At the MACE-MPA-0 (machine-learned potential) level, In₂NP (P-4m2) shows a lowest optical phonon frequency at Γ (imaginary shown as negative) of 77.81 cm^-1. At the r2SCAN+D3(BJ)-ATM level, cesium arsenide (Cs₃As) (Fm-3m) (at p = 2 GPa) shows an average volume per atom of 38 A^3/atom. Measurements on Cs3As (P63cm) at ambient pressure find a volume of 46.77 Å³/atom (293 K, diffraction). According to DFT (PBEsol), ordered CuGa₀.₅In₀.₅O₂ (P-3m1) has a bulk modulus B of 146 GPa. According to DFT-LDA, VTiO₄ (Cmmm) (constrained to the GeTiO₄ lattice) has a near-Fermi-level density of states (DOS, window half-width ≈ 0.2 eV) of 0.537 states/eV per atom, a spin polarisation near the Fermi level of 91.31 % and a maximum atom-resolved spin moment of 0.888 μ_B. At the RPBE level, nickel disilicide (NiSi₂) (Fm-3m) (uniaxially strained by -4.5% along [001]) shows a near-Fermi-level density of states (DOS, window half-width ≈ 0.2 eV) of 0.298 states/eV per atom, an average v_F of 6.647 10⁵ m/s, an elastic strain energy of 5.428 meV atom⁻¹ and a uniaxial normal stress (compression negative) of -3.332 GPa. According to DFT (PBEsol), ordered Sc₀.₅In₀.₂₅Al₀.₂₅N (R-3m) (uniaxially strained by +1% along [0001]) has a cell parameter a of 3.139 angstrom, a lattice parameter c of 30.67 angstrom, a density of 5.478 g/cm³, an average distance from each atom to its closest neighbor of 2.194 angstrom, a d_min(Sc–first shell) of 2.212 angstrom and a distance from Sc to its farthest first-shell neighbor of 2.235 angstrom. According to EAM (force field), CoPtCu₂ (P2/m) has a bulk modulus B of 172 GPa. According to PW91, TlAlH4 (I4/mcm) has an average volume per atom of 12 A^3/atom. According to r2SCAN meta-GGA, α-nickel(II) sulfide (+2.4% biaxial strain parallel to (0001)) (remark: without LO-TO splitting) has a highest Γ-point phonon frequency of 287 cm^-1. When unstrained NiS (R3m) is measured, the highest zone-centre phonon is 370 cm⁻¹ (Raman). At the DFT (PBE) level, lithium disilicate (Li₂Si₂O₅) (Ccc2) shows a CBM effective mass of 0.55 m₀. According to DFT (PBEsol), an atomically thin sheet of Nb₂GeO₂ has an E_vac − E_F of 5.3 eV. At the MACE-MPA-0 (machine-learned potential) level, tetragonal molybdenum dioxide shows an average volume per atom of 12 A^3/atom. In experiments on it, the volume is 11.02 Å³/atom (diffraction). At the HSE06@PBE level, BiSb3Si4O14 (R-3m) shows a theoretical VBM–CBM gap of 2.9 eV. According to DFT (PBEsol), ordered PtGe₀.₂₅Si₀.₇₅ (Cmc2₁) (+0.5% biaxial strain parallel to (001)) has an average volume per atom of 15 A^3/atom. According to DFT (PBEsol), TiMoCo₄ (F-43m) (uniaxially strained by +1% along [111]) has a near-Fermi-level density of states (DOS, window half-width ≈ 0.2 eV) of 1.754 states/eV per atom, an elastic strain energy of 1.209 meV atom⁻¹ and a uniaxial normal stress (compression negative) of 3.677 GPa. According to PBE+D3(BJ), zirconium tetraiodide (ZrI₄) (P2/c) (uniaxially strained by -2.4% along [100]) has an elastic strain energy of 1.267 meV atom⁻¹ and a uniaxial normal stress (compression negative) of -0.400 GPa. According to DFT (PBE), Ca₃Ni₈Al₄ (P6₃mc) has a maximum atom-resolved spin moment of 0.000 μ_B. At the r2SCAN+D3(BJ) level, ordered Sn₀.₅Ge₀.₅Se₂ (P-3m1) (+2% biaxial strain parallel to (0001)) shows a cell parameter a of 3.787 angstrom, a lattice parameter c of 12.11 angstrom, a density of 5.600 g/cm³, an average distance from each atom to its closest neighbor of 2.660 angstrom, a d_min(Se–first shell) of 2.618 angstrom and a distance from Se to its farthest first-shell neighbor of 2.702 angstrom. According to PET-OMat-S (machine-learned potential), ordered Zn₀.₂₅Hg₀.₇₅Se₀.₁₂₅S₀.₁₂₅Te₀.₇₅ (R3m) (remark: without LO-TO splitting) has a highest Γ-point phonon frequency of 243 cm^-1. According to DFT-LDA, an atomically thin sheet of nickel phosphorus trisulfide (NiPS₃) (remark: doubtful) has a near-Fermi-level density of states (DOS, window half-width ≈ 0.2 eV) of 0.585 states/eV per atom. At the HSE06@PBE level, ordered Cs₀.₅Li₀.₅Cl₀.₅Br₀.₅ (R3m) shows a theoretical VBM–CBM gap of 5.3 eV. According to PET-MAD-S 1.6 (machine-learned potential), ordered Zr₀.₅Ti₀.₅N (P4/mmm) (+3% [001] uniaxial strain, lateral dimensions fixed) has an elastic strain energy of 14.16 meV atom⁻¹ and a uniaxial normal stress (compression negative) of 13.27 GPa. According to r2SCAN+rVV10, Ru3C (Cmcm) (at 6 GPa) has an average volume per atom of 11 A^3/atom. According to r2SCAN meta-GGA, rock-salt boron phosphide has an average volume per atom of 10 A^3/atom. In the lab, BP (F-43m) shows a volume of 11.68 Å³/atom (diffraction).